When Zn2CuAg (P4/mmm) is calculated with LDA, the calculated E_gap is 0.00 eV.
When W3NbS8 (R-3m) is calculated with SevenNet-0 (machine-learned potential) (remark: doubtful: it includes the strain energy of another functional's geometry), the enthalpy of mixing ΔH_mix from the R-3m end members NbS2 and WS2 is 5.782 meV/atom.
When CuScO2 (R-3m) is measured, the optical gap is 3.88 eV (3-layer polytype, powder, UV-vis absorption spectra). We ran PBEsol+SOC on delafossite copper scandium oxide (R-3m) and found that its calculated E_gap is 0.00 eV.
When RhIrSrS6 (P312) is calculated with HISS (remark: doubtful: it relaxed to a cell whose proportions differ from the given one's by over 8%), the density of states within about 0.2 eV of the Fermi energy is 0.337 states/eV per atom.
When YScIn2N4 (I4/mmm) (at 8 GPa) is calculated with PBEsol, the volume per atom is 12.2 Å³ per atom.
When PdSrAs (P63/mmc) is calculated with PBEsol, the volume per atom is 23.1 Å³ per atom.
We ran r²SCAN on In2Ga3SbAs4 (R3m) and found that its volume per atom is 26.3 Å³ per atom.
When ScHfAg4 (P4/mmm) is calculated with r²SCAN, the D_calc is 9.824 g cm⁻³, the average nearest-neighbor distance ⟨dNN⟩ is 2.893 Å, the unit cell dimension a is 3.527 Å, the unit-cell parameter c is 8.900 Å and the ⟨dNN⟩ (Ag site, 10-fold coordination) is 2.913 Å.